When ArCr2CCl2 (P-3m1, #164) is calculated with r²SCAN+rVV10, the volume is 17.0 Å³/atom.

We ran DFT (r2SCAN) on Y2NiMn5O12 (Immm, #71) and found that its volume is 10.3 Å³/atom.

We ran DFT (PBE) on LaOsIrSi2 (I-4m2, #119) and found that its volume is 17.9 Å³/atom.

We ran r²SCAN+rVV10 on K2CaCrCl6 (P-1, #2) and found that its volume is 25.3 Å³/atom.

We ran DFT (r2SCAN) on FePdF5 (C2/c, #15) and found that its formation energy is -2.06 eV/atom.

When MoCl3 (P6_3/mcm, #193) is calculated with r²SCAN+rVV10, the volume is 25.8 Å³/atom. Measurements on MoCl3 (C2/c) find a volume of 22.32 Å³/atom (diffraction).

When MnSc2Se4 (Cmmm, #65) is calculated with r²SCAN+rVV10, the density is 4.91 g/cm³, the energy above competing phases is 98 meV/atom, the cohesive energy is 4.82 eV/atom and the states at Fermi level is 0.30 per eV per atom.

We ran DFT (r2SCAN) on YWN3 (Ama2, #40) and found that its volume is 12.0 Å³/atom.

When Y3Ge3Si2 (P-62m, #189) is calculated with DFT (r2SCAN), the density is 5.38 g/cm³, the energy above competing phases is 6 meV/atom, the cohesive energy is 4.91 eV/atom and the states at Fermi level is 0.48 per eV per atom.

We ran DFT (r2SCAN) on YNiAl (P-62m) and found that its volume is 18.1 Å³/atom.

We ran DFT (r2SCAN) on BaMnBeAs2 (I-4m2, #119) and found that its density is 5.38 g/cm³, its energy above competing phases is 51 meV/atom and its cohesive energy is 3.80 eV/atom.

When Cs2LiScF6 (Fm-3m) is calculated with hybrid DFT (HSE06), the magnetic moment is 0.00 μB/atom.

We ran DFT (r2SCAN) on Li2NpN2 (P-3m1, #164) and found that its largest atomic moment is 2.70 μB, its magnetisation is 0.00 T and its lead of parallel spins over the best other order is -1 meV per magnetic atom.

When LaFeNi8Cu4 (I4/mcm, #140) is calculated with DFT (r2SCAN), the density is 8.49 g/cm³, the energy above competing phases is 77 meV/atom, the cohesive energy is 4.45 eV/atom and the states at Fermi level is 0.71 per eV per atom.

We ran DFT (r2SCAN) on NaLi2AlH6 (R-3, #148) and found that its calculated band gap is 3.83 eV.

When Rb2Co3S4 (Ibam, #72) is calculated with a test of r²SCAN's magnetic order (no splitting calculated), the mean altermagnetic splitting in HSE06 is 0.000 eV.

We ran HSEsol on Fr2TlScCl6 (Fm-3m) and found that its magnetic moment is 0.00 μB/atom.

We ran DFT (r2SCAN) on MnFe2As3 (P63/mmc) and found that its volume is 15.7 Å³/atom.

We ran DFT (r2SCAN) on Ba2CrRuO6 (P6_3mc, #186) and found that its density is 6.54 g/cm³, its energy above competing phases is -38 meV/atom and its cohesive energy is 5.51 eV/atom.

We ran DFT (r2SCAN) on Co2Pd8Si (P4/mmm) and found that its magnetic moment is 0.00 μB/atom.

We ran r²SCAN+rVV10 on double perovskite Cs2AgGaBr6 (Fm-3m, #225) and found that its volume is 30.9 Å³/atom.

We ran DFT (r2SCAN) on Mg3Hf3Os2In2 (P4/mmm) and found that its bulk modulus is 83 GPa.

When Fe3Cr5O12 (R3) is calculated with DFT (r2SCAN), the calculated band gap is 1.00 eV.

When LiBO2 (P2_12_12_1, #19) is calculated with DFT (r2SCAN), the formation energy is -2.56 eV/atom. When LiBO2 (P21/c) is measured, the formation enthalpy is -1032.2 kJ/mol (298.15 K).

When Nb6RhSb (Pm-3) is calculated with DFT (PBE), the magnetic moment is 0.00 μB/atom.

When CaCoO2 (Fd-3m, #227) is calculated with r²SCAN+U, the lead of parallel spins over the best other order is 2.5 meV per magnetic atom.

When Pb(OH)2 (Fdd2) is calculated with DFT (r2SCAN), the formation energy is -1.09 eV/atom. When Pb(OH)2 (phase not stated) is measured, the formation enthalpy is -515.9 kJ/mol (298 K, precipitated).

When Fr4TlIBr4 (R3m) is calculated with hybrid DFT (HSE06), the calculated least direct gap is 4.66 eV.

When Cu3MnO5 (C2/m) is calculated with DFT (r2SCAN), the volume is 10.3 Å³/atom.

We ran DFT (r2SCAN) on Li2TlN (Fm-3m, #225) and found that its density is 7.11 g/cm³ and its states at Fermi level is 0.01 per eV per atom.

When Eu3Be3AsP2 (P-62m, #189) is calculated with DFT (r2SCAN), the volume is 18.5 Å³/atom.

When BAsO4 (C2221) is calculated with hybrid DFT (HSE06), the calculated least direct gap is 6.48 eV, the density is 3.66 g/cm³ and the energy above competing phases is 22 meV/atom. Experimentally, BAsO4 (tetragonal, I-4) has a density of 3.642 g/cm³ (calculated from X-ray cell).